Cu2AlTeSe2 (Cmc21) was studied in mBEEF, where its calculated bandgap energy equals 0.00 eV. P at the O position (site 1 of 5) in Ba<sub>2</sub>TiSnO<sub>6</sub> (Pmm2, #25) (on 1 of 24 sublattice sites) was studied in DFT (PBEsol), where its total spin moment m<sub>s</sub> of the cell equals 1 μ_B and its largest atomic spin magnetic moment equals 0.407 μ_B. Within HSE06 hybrid DFT, CsLi<sub>2</sub>Sb (Pmmn, #59) (remark: doubtful) is found to have a m<sub>h</sub>* (harmonic average over directions) of 0.371 m_e. Within TM, Cu2ZnSiS3Te (Cm) (remark: doubtful: it includes the strain energy of another functional's geometry) is found to have a heat of formation of -0.38 eV/atom. Neutral S on the Al site in RbAlS<sub>2</sub> (Ama2, #40) (48-atom host supercell) was studied in HISS, where its calculated largest E<sub>g</sub> near the Fermi energy equals 2.347 eV, its calculated energy separation between the highest filled and lowest empty states equals 1.433 eV, its total spin moment m<sub>s</sub> of the cell equals 1 μ_B and its largest atomic spin magnetic moment equals 0.311 μ_B. chalcopyrite lithium gallium telluride was studied in r2SCAN+D3(BJ) (remark: doubtful: it includes the strain energy of another functional's geometry), where its heat of formation equals -0.73 eV/atom. Ti<sub>5</sub>Si<sub>2</sub>Bi (Fmmm, #69) was studied in r2SCAN meta-GGA, where its lattice constant a equals 9.400 Å, its b-axis lattice constant equals 9.402 Å and its unit-cell parameter c equals 12.24 Å. Within DFT-LDA, the (001) face of SrGeSe<sub>3</sub> (C2/m, #12) (18.8 Å thick film) (remark: doubtful: it includes the strain energy of another functional's geometry) is found to have a γ<sub>surf</sub> of 0.27 J/m². Within DFT-LDA, a neutral O vacancy defect (site 2 of 3) in lead metastannate (C2/c, #15) (40-atom host supercell) is found to have a calculated largest E<sub>g</sub> near the Fermi energy of 1.126 eV and a calculated energy separation between the highest filled and lowest empty states of 1.126 eV. In experiments on undoped PbSnO3 (Fd-3m), the band gap is 2.8 eV (powder, UV-vis diffuse reflectance). Within N12, the (11-20) face of Ta<sub>3</sub>NbC<sub>2</sub>N<sub>2</sub> (P-6m2, #187) (4.5 Å thick film) is found to have an electronic density of states near the Fermi level (within about 0.2 eV) of 0.779 states/eV per atom. A nanosheet of nickel(II) selenide (R-3m, #166) (3-layer) was studied in HSE06+D3(BJ), where its WF equals 5.02 eV. strontium disulfide (C2/c, #15) was studied in HSE06 hybrid DFT, where its calculated bandgap energy equals 2.53 eV. In the lab, SrS2 (C2/c) shows a band gap of 2.47 eV (nanostructure, diffuse reflectance). A neutral O vacancy defect (next to 2 Rh) in Ba<sub>4</sub>RhO<sub>6</sub> (I4/mmm, #139) (33-atom host supercell) was studied in HSEsol (remark: doubtful: the result may owe much to the strain of another method's geometry), where its electronic density of states near the Fermi level (within about 0.4 eV) equals 0.214 states/eV per atom. Within DFT-LDA, a neutral S vacancy defect (site 1 of 3) in Mo<sub>2</sub>S<sub>3</sub>Te (P2/m, #10) (24-atom supercell, referenced to the pure elements) (remark: doubtful: it includes the strain energy of another functional's geometry) is found to have a formation energy of 3.95 eV. Within DD-PBE0, Nb at the Re position in SrReF<sub>6</sub> (R-3, #148) (on 1 of 4 sublattice sites) (remark: doubtful) is found to have a calculated largest E<sub>g</sub> near the Fermi energy of 5.625 eV. Mg<sub>3</sub>ZnSi<sub>4</sub>N<sub>8</sub> (C2, #5) was studied in r2SCAN meta-GGA, where its m<sub>h</sub>* (harmonic average over directions) equals 1.837 m_e and its mixing enthalpy with respect to I-42d ZnSiN<sub>2</sub> and I-42d MgSiN<sub>2</sub> equals -1.701 meV/atom.